At the LDA (VWN) level, tetragonal HgClI (space group P4̄m2) shows a calculated smallest direct gap of 0.570 eV.
At the PBEsol level, orthorhombic WSn₃O₈ (tungsten tin oxide) (space group Pmmm) (remark: doubtful) shows a density of states within about 0.4 eV of the Fermi level of 0.322 states/eV per atom.
According to MACE-MPA-0 (machine-learned potential), orthorhombic intermetallic PtSn₄ (space group Ccce) (under biaxial strain of -1.5% in the (001) plane) has a volume of 24.1 Å³/atom. In the lab, unstrained PtSn4 (Ccce) shows a volume of 23.39 Å³/atom (diffraction).
At the revPBE+D3(BJ) level, trigonal ZnSnN₂ (zinc tin nitride) (space group P3m1) shows an elastic constant C44 of 39.29 GPa, a Poisson's ratio (Hill average) of 0.327, a longitudinal speed of sound in a polycrystal of 5.499 km/s, a transverse speed of sound in a polycrystal of 2.789 km/s and an elastic Debye temperature of 387.6 K.
At the PET-OMAD-S (machine-learned potential) level, hexagonal MoZr₅N₆ (molybdenum zirconium nitride) (space group P6̄m2) shows a bulk modulus of 245 GPa.
According to PBE, monoclinic Mg₄ZrHfO₈ (magnesium zirconium hafnium oxide) (space group C2/m) has a mean electron effective mass of 1.20 m_e.
At the PBE level, IrNi5Cu2Al8 (space group Cmmm) (-2.4% uniaxial strain along [100]) shows a density of states within about 0.4 eV of the Fermi level of 0.360 states/eV per atom.
At the PBE level, orthorhombic InS (indium monosulfide) (space group Pnnm) (under biaxial strain of +3.6% in the (100) plane) (remark: without LO-TO splitting) shows a highest zone-center phonon frequency of 303 cm-1. As measured, unstrained InS (Pnnm) has a highest zone-centre phonon of 317.6 cm⁻¹ (single crystal, 300 K, Raman scattering).
According to LDA, ZnGeN2 (space group Ima2) has a calculated band gap of 0.00 eV. In experiments on ZnGeN2 (Pna21), the band gap is 3.2 eV.
At the PBE0@PBE level, rhombohedral In₃AlO₆ (indium aluminum oxide) (space group R3) (under biaxial strain of -2.4% in the (101̄0) plane) shows a calculated band gap of 3.89 eV.
At the MACE-MPA-0 (machine-learned potential) level, zinc-blende GaAs (space group F-43m) (+3% shear strain between [110] and [001]) shows an energy relative to the unstrained cell of 3.039 meV/atom and a shear stress of 1.372 GPa.
At the SevenNet-0 (machine-learned potential) level, monoclinic NaBiO₃ (sodium bismuthate) (space group C2/m) (remark: without LO-TO splitting) shows a highest zone-center phonon frequency of 529 cm-1.
According to HSE06@PBE, HfSnSi2O8 (space group P3) (at 4 GPa) has a calculated smallest direct gap of 5.429 eV.
At the LDA level, a freestanding sheet of MoS₂ (molybdenum disulfide) (in-plane uniaxial ε = +1.6%, ⊥ shortest lattice translation, other dimensions kept constant) shows an energy relative to the unstrained cell of 2.903 meV/atom and a uniaxial stress, positive in tension of 2.141 N/m.
According to PBE, tetragonal Pb₂ZrTiO₆ (PZT 50/50) (space group P4mm) (under biaxial strain of -2.4% in the (100) plane) (remark: doubtful) has a mean electron effective mass of 0.88 m_e.
According to LDA, rock-salt rubidium chloride (space group Fm3̄m) has a static dielectric constant of 4.8. Measurements on it find a static permittivity of 5 (NaCl type).
According to PBEsol, tetragonal PtF₂ (platinum difluoride) (space group P4₂/mnm) has a density of 9.336 g/cm³, a mean distance to the nearest neighbour of 2.044 Å, a lattice constant a of 4.716 Å, a lattice constant c of 3.728 Å and a mean distance from the Pt site to its 6 nearest neighbours of 2.193 Å.
At the PBE level, hexagonal intermetallic MoRu (space group P6̄m2) shows a volume of 14.8 Å³/atom.
According to r²SCAN, trigonal SnCSi₂O₈ (space group P3m1) (at a pressure of 4.5 GPa) has a calculated band gap of 3.70 eV.
At the PBE+D3(BJ) level, trigonal Sn₃SSe₄Te (space group P3m1) shows a density of states within about 0.2 eV of the Fermi level of 0.186 states/eV per atom.
At the r²SCAN level, trigonal SnSi₃ (tin silicide) (space group P3m1) (at a pressure of 6 GPa) shows a volume of 21.8 Å³/atom.
According to LDA, trigonal RuMo₂Si₆ (ruthenium molybdenum silicide) (space group P3̄m1) (fixed RuCo₂Si₆ cell) has a density of states within about 0.2 eV of the Fermi level of 0.631 states/eV per atom.
At the rev-vdW-DF2 level, alpha-lead(II) oxide shows a lowest optical phonon at the zone centre (negative if imaginary) of 81.74 cm⁻¹.
According to MACE-MPA-0 (machine-learned potential), Fe2CoNi2 (space group I4mm) has a shear modulus (Hill average) of 63.79 GPa, a Young's modulus (Hill average) of 169.7 GPa, an elastic constant C11 of 288.8 GPa, an elastic constant C12 of 53.15 GPa, an elastic constant C13 of 151.1 GPa and an elastic constant C33 of 212.0 GPa.